* FeNaO2(11-20) surface in #166, 7.1 Å thin film: LDA calculated VBM–CBM gap 0.0 eV
* Pb6S3SeTe2 in #10: PBE0@PBE calculated VBM–CBM gap 1.1 eV
* W2SnMoS6Se2, sheet: HSE calculated VBM–CBM gap 0.0 eV
* YNaF4 in #166: PBE0@PBE calculated VBM–CBM gap 9.6 eV
* SnO2 in P3121: GGA-PBE calculated VBM–CBM gap 1.9 eV [expt.: SnO2 (P42/mnm): band gap 3.6 eV (bulk)]
* InAl4BN6 in Cm: GGA-PBE calculated VBM–CBM gap 2.7 eV
* MgZnO2 in P4/mmm: GW (G0W0 from PBEsol) calculated VBM–CBM gap 3.3 eV [expt.: MgZnO2 (alloy, P63mc): band gap 4.5 eV (film)]
* 2H-WTe2 in #194, 2D slab, 3-layer slab: rev-vdW-DF2 calculated VBM–CBM gap 0.9 eV [expt.: WTe2 (1T' monolayer, Pmn21): band gap 0.06 eV (monolayer, film, doped, ARPES)]
* AlBN2(11-20) surface in #156, 5.7 Å thin film: HSE06@PBE calculated VBM–CBM gap 3.5 eV
* Ba2CaNBi in #123: GGA-PBEsol calculated VBM–CBM gap 0.0 eV
* Ga2BaLi2(100) surface in #139, 4.9 Å thin film: WC calculated VBM–CBM gap 0.0 eV
* CdZnSe2 in P3m1, (11-20) surface, 10.3 Å film: HSE06@PBE calculated VBM–CBM gap 2.4 eV [expt.: bulk CdZnSe2 (alloy, F-43m): band gap 2.1 eV (experimental value quoted from Adachi's 2009 compilation)]
* Se in #152: PBE+D3(BJ) calculated VBM–CBM gap 0.4 eV [expt.: band gap 1.84 eV (gray, helical chains)]
* 3R-InCuO2(11-20) surface, 5.0 Å thin film: r²SCANh calculated VBM–CBM gap 1.2 eV
* TlNi2S2, (101) thin film, approx. thickness 7 Å, Se instead of the outermost S: GGA-PBEsol calculated VBM–CBM gap 0.0 eV
* AlGa3P3Sb in #8: B3LYP calculated VBM–CBM gap 0.9 eV
* GeSiO4 in P2/c, (001) surface, 7.0 Å film: vdW-DF-C09 calculated VBM–CBM gap 2.6 eV
* SnAg3P7(010) surface in #11, 16.5 Å thin film: r²SCAN+D3(BJ) calculated VBM–CBM gap 0.3 eV
* CuPt-ordered Ga0.5Al0.5As: MS2 calculated VBM–CBM gap 1.3 eV
* monoclinic NaOH(010) surface, 6.7 Å thin film: HSE06@PBE calculated VBM–CBM gap 4.3 eV
* FeS2, (001) thin film, approx. thickness 8 Å, Te instead of the outermost S: GGA-PBEsol (remark: doubtful: the gap is so narrow that the bands may be crossed or inverted) calculated VBM–CBM gap 0.1 eV
* Ag3AuS2 in R32, (0001) surface, 11.0 Å film: LAK calculated VBM–CBM gap 0.9 eV
* zinc-blende ZnO: HSE calculated VBM–CBM gap 2.3 eV [expt.: band gap 3.27 eV (zinc blende)]
* Cs3RbO2 in Pn-3m: HSE06@PBE calculated VBM–CBM gap 3.1 eV